DFT results

Formula; Symmetry; Case; experimental value; Method; Remark; Result
Al2NP; P-4m2; on the lattice of Ga2NP; -; PET-MAD-S 1.6 (machine-learned potential); -; "shear modulus (Hill average) 69.30 GPa; Young's modulus (Hill average) 172.7 GPa; elastic constant C11 215.2 GPa; elastic constant C12 45.26 GPa; elastic constant C13 87.66 GPa; elastic constant C33 149.9 GPa"
LiScN2Cl2; P21/c; -; -; PET-MAD-S 1.6 (machine-learned potential); -; "shear modulus (Hill average) 13.90 GPa; Young's modulus (Hill average) 37.55 GPa"
rock-salt MgO; -; -; shear modulus = 131 GPa (periclase, 298 K, VRH aggregate from single-crystal moduli), Young's modulus = 320 GPa (cubic), Poisson's ratio = 0.18 (rock salt, 293 K), longitudinal speed of sound = 9.67 km/s (rock salt, 300 K, Hill average of single-crystal constants, ultrasonic pulse), transverse speed of sound = 6.051 km/s (rock salt, 298 K, Hill average from single-crystal constants, ultrasonic pulse), Debye temperature = 946 K (limit as T approaches 0 K); PET-OMat-S (machine-learned potential); -; "shear modulus (Hill average) 116.5 GPa; Young's modulus (Hill average) 278.6 GPa; Poisson's ratio (Hill average) 0.196; longitudinal speed of sound in a polycrystal 9.418 km/s; transverse speed of sound in a polycrystal 5.793 km/s; elastic Debye temperature 894.2 K"
rhombohedral Hf3ZrCN3; R3m, #160; -; -; PET-OMat-S (machine-learned potential); -; "shear modulus (Hill average) 146.8 GPa; Young's modulus (Hill average) 365.2 GPa; elastic constant C11 430.6 GPa; elastic constant C12 135.5 GPa; elastic constant C13 152.2 GPa; elastic constant C33 398.6 GPa"
monoclinic Mg3MnO4; C2/m, #12; -; -; rigid-ion Morse (force field); -; "shear modulus (Hill average) 93.32 GPa; Young's modulus (Hill average) 233.5 GPa"
rhombohedral ordered Mg0.5Cd0.5Te; R3m, #160; -; -; PBE; -; "shear modulus (Hill average) 12.84 GPa; Young's modulus (Hill average) 34.28 GPa; elastic constant C11 55.65 GPa; elastic constant C12 26.53 GPa; elastic constant C13 22.72 GPa"
monoclinic ordered In0.5Al0.5GaSe3; Cm, #8; -; -; MACE-MPA-0 (machine-learned potential); -; "shear modulus (Hill average) 18.05 GPa; Young's modulus (Hill average) 47.82 GPa; Poisson's ratio (Hill average) 0.325; longitudinal speed of sound in a polycrystal 3.692 km/s; transverse speed of sound in a polycrystal 1.882 km/s; elastic Debye temperature 215.9 K"
monoclinic CuAu2AgSn4; P2/m, #10; -; -; SevenNet-l3i5 (machine-learned potential); -; "shear modulus (Hill average) 16.02 GPa; Young's modulus (Hill average) 44.53 GPa; Poisson's ratio (Hill average) 0.390; longitudinal speed of sound in a polycrystal 3.054 km/s; transverse speed of sound in a polycrystal 1.298 km/s; elastic Debye temperature 154.2 K"
orthorhombic GaSb; Immm, #71; -; "GaSb (F-43m): shear modulus = 34 GPa (polycrystal, 298 K); GaSb (zincblende, F-43m): Young's modulus = 88 GPa (isotropic polycrystal average)"; PBEsol; doubtful: differences from other cells or methods may come from unequal k-meshes, smearings or other settings; "shear modulus (Hill average) 32.83 GPa; Young's modulus (Hill average) 83.91 GPa"
zinc-blende CdS; -; -; "CdS (P63mc): Young's modulus = 45 GPa; CdS (hexagonal, P63mc): shear modulus = 15 GPa (polycrystal, 293 K)"; PBEsol; -; "shear modulus (Hill average) 18.07 GPa; Young's modulus (Hill average) 49.31 GPa; elastic constant C11 73.73 GPa; elastic constant C12 54.01 GPa; elastic constant C44 27.08 GPa"
cubic K2AgAlCl6; Fm-3m, #225; -; -; LDA; -; "shear modulus (Hill average) 13.28 GPa; Young's modulus (Hill average) 36.15 GPa; elastic constant C11 72.45 GPa; elastic constant C12 28.57 GPa; elastic constant C44 9.38 GPa"
orthorhombic TiW2TaSi4; Pmm2, #25; -; -; SevenNet-l3i5 (machine-learned potential); -; "shear modulus (Hill average) 53.13 GPa; Young's modulus (Hill average) 143.5 GPa; Poisson's ratio (Hill average) 0.350; longitudinal speed of sound in a polycrystal 4.853 km/s; transverse speed of sound in a polycrystal 2.329 km/s; elastic Debye temperature 316.0 K"
rhombohedral Zn3ScGaO6; R3m, #160; -; -; SevenNet-l3i5+D3(BJ) (machine-learned potential); -; "shear modulus (Hill average) 38.41 GPa; Young's modulus (Hill average) 106.2 GPa; elastic constant C11 214.3 GPa; elastic constant C12 163.9 GPa; elastic constant C13 88.45 GPa; elastic constant C33 250.3 GPa"
Bi3Sb5; R3m; -; -; LDA; -; "shear modulus (Hill average) 23.42 GPa; Young's modulus (Hill average) 60.08 GPa; elastic constant C11 95.80 GPa; elastic constant C12 30.37 GPa; elastic constant C13 31.07 GPa; elastic constant C33 53.62 GPa"
rhombohedral Sc2CoFeO6; R3, #146; -; -; PET-OMat-S (machine-learned potential); -; "shear modulus (Hill average) 79.03 GPa; Young's modulus (Hill average) 206.2 GPa; elastic constant C11 294.7 GPa; elastic constant C12 152.6 GPa; elastic constant C13 116.6 GPa; elastic constant C33 239.4 GPa"
orthorhombic CrNbO4; Cmcm, #63; -; CrNbO4 (alloy, P42/mnm): shear modulus = 100 GPa, Young's modulus = 253 GPa; SevenNet-0 (machine-learned potential); -; "shear modulus (Hill average) 32.21 GPa; Young's modulus (Hill average) 85.85 GPa; Poisson's ratio (Hill average) 0.333; longitudinal speed of sound in a polycrystal 5.444 km/s; transverse speed of sound in a polycrystal 2.727 km/s; elastic Debye temperature 383.9 K"
rhombohedral PtCo3GeSi3; R3, #146; -; -; PET-OMat-S (machine-learned potential); -; "shear modulus (Hill average) 67.04 GPa; Young's modulus (Hill average) 180.0 GPa; elastic constant C11 281.5 GPa; elastic constant C12 146.6 GPa; elastic constant C13 136.4 GPa; elastic constant C33 314.2 GPa"
tetragonal CoNiCu2; P4mm, #99; -; -; EAM (force field); -; "shear modulus (Hill average) 64.06 GPa; Young's modulus (Hill average) 166.3 GPa; elastic constant C11 251.9 GPa; elastic constant C12 53.37 GPa; elastic constant C13 111.7 GPa; elastic constant C33 177.6 GPa"
cubic LiI; Fm-3m, #225; -; shear modulus = 10.89 GPa (NaCl structure, polycrystal, 298 K, Voigt-Reuss-Hill average of single-crystal constants, from single-crystal elastic constants), Young's modulus = 27.45 GPa (NaCl structure, polycrystal, 298 K, Voigt-Reuss-Hill average of single-crystal constants, from single-crystal elastic constants), C11 = 28.5 GPa (NaCl type, 298 K, adiabatic), C12 = 14.21 GPa (NaCl type, single crystal, 295 K), C44 = 13.5 GPa (rock salt, single crystal); PBEsol; -; "shear modulus (Hill average) 15.28 GPa; Young's modulus (Hill average) 37.56 GPa; elastic constant C11 43.80 GPa; elastic constant C12 12.75 GPa; elastic constant C44 15.12 GPa"
PtPdGe2; Pmc21; -; -; PET-OMAD-S (machine-learned potential); -; "shear modulus (Hill average) 50.59 GPa; Young's modulus (Hill average) 136.0 GPa; Poisson's ratio (Hill average) 0.344; longitudinal speed of sound in a polycrystal 4.285 km/s; transverse speed of sound in a polycrystal 2.089 km/s; elastic Debye temperature 277.3 K"
Hf2SiN4; Fd-3m; on the lattice of Ge2SiN4; -; MACE-MPA-0 (machine-learned potential); -; "shear modulus (Hill average) 146.2 GPa; Young's modulus (Hill average) 400.4 GPa; elastic constant C11 686.2 GPa; elastic constant C12 426.0 GPa; elastic constant C44 157.9 GPa; Poisson's ratio (Hill average) 0.370"
monoclinic ordered GaP0.75As0.25; Cm, #8; -; -; PET-OMat-S (machine-learned potential); -; "shear modulus (Hill average) 46.01 GPa; Young's modulus (Hill average) 113.7 GPa; Poisson's ratio (Hill average) 0.235; Vickers hardness (empirical estimate) 6.948 GPa; longitudinal speed of sound in a polycrystal 5.559 km/s; transverse speed of sound in a polycrystal 3.271 km/s"
SiGe; I212121; -; -; PBEsol; -; "shear modulus (Hill average) 56.42 GPa; Young's modulus (Hill average) 137.4 GPa; Poisson's ratio (Hill average) 0.218; Vickers hardness (empirical estimate) 8.519 GPa; longitudinal speed of sound in a polycrystal 6.313 km/s"
Si-III; -; -; "Si (Fd-3m): shear modulus = 63.7 GPa (300 K), Young's modulus = 160 GPa (298 K), Vickers hardness = 11.7 GPa (175 g load); Si (cubic, Fd-3m): Poisson's ratio = 0.28, longitudinal speed of sound = 9 km/s"; SCC-DFTB (tight binding); -; "shear modulus (Hill average) 58.21 GPa; Young's modulus (Hill average) 146.4 GPa; energy relative to the Cmcm structure 73.59 meV/atom; Poisson's ratio (Hill average) 0.258; Vickers hardness (empirical estimate) 8.789 GPa; longitudinal speed of sound in a polycrystal 8.411 km/s"
trigonal Ga3PAs2; P3m1, #156; -; -; PBE+D3(BJ); -; "shear modulus (Hill average) 44.22 GPa; Young's modulus (Hill average) 110.8 GPa; elastic constant C11 141.5 GPa; elastic constant C12 45.42 GPa; elastic constant C13 36.68 GPa"
rhombohedral BiSbTe3; R3m, #160; -; -; SevenNet-l3i5+D3(BJ) (machine-learned potential); -; "shear modulus (Hill average) 16.22 GPa; Young's modulus (Hill average) 42.49 GPa; elastic constant C11 62.65 GPa; elastic constant C12 24.04 GPa; elastic constant C13 29.67 GPa; elastic constant C33 45.37 GPa"
rhombohedral In4AlN2Sb3; R3m, #160; -; -; PET-MAD-S 1.6 (machine-learned potential); -; "shear modulus (Hill average) 21.11 GPa; Young's modulus (Hill average) 56.59 GPa; elastic constant C11 80.61 GPa; elastic constant C12 43.44 GPa; elastic constant C13 42.69 GPa; elastic constant C33 121.2 GPa"
tetragonal Sr2ZrPbO6; P4/mmm, #123; -; -; PBE; -; "shear modulus (Hill average) 71.74 GPa; Young's modulus (Hill average) 182.3 GPa; elastic constant C11 224.9 GPa; elastic constant C12 104.9 GPa; elastic constant C13 67.88 GPa"
rhombohedral GaP; R-3m, #166; -; "GaP (F-43m): shear modulus = 55.3 GPa (isotropic average of measured elastic constants), Young's modulus = 140 GPa, Poisson's ratio = 0.31 (single crystal); GaP (zincblende, F-43m): Knoop hardness = 9.45 GPa"; PBE; -; "shear modulus (Hill average) 49.99 GPa; Young's modulus (Hill average) 120.9 GPa; energy relative to the zinc blende structure 129.4 meV/atom; Poisson's ratio (Hill average) 0.209; Vickers hardness (empirical estimate) 7.549 GPa"
rhombohedral Cr2AlNbSe6; R3, #146; -; -; PET-OMat-S (machine-learned potential); -; "shear modulus (Hill average) 37.18 GPa; Young's modulus (Hill average) 91.46 GPa; elastic constant C11 111.9 GPa; elastic constant C12 31.48 GPa; elastic constant C13 37.10 GPa; elastic constant C33 78.19 GPa"
Lu2Sn2O7; Fd-3m; -; -; MACE-MPA-0 (machine-learned potential); -; "shear modulus (Hill average) 106.9 GPa; Young's modulus (Hill average) 273.4 GPa; elastic constant C11 376.4 GPa; elastic constant C12 121.0 GPa; elastic constant C44 94.88 GPa; Poisson's ratio (Hill average) 0.279"
WRu2Co; P4/mmm; -; -; MACE-MPA-0 (machine-learned potential); -; "shear modulus (Hill average) 153.2 GPa; Young's modulus (Hill average) 394.8 GPa; elastic constant C11 496.3 GPa; elastic constant C12 211.0 GPa; elastic constant C13 250.3 GPa; elastic constant C33 399.0 GPa"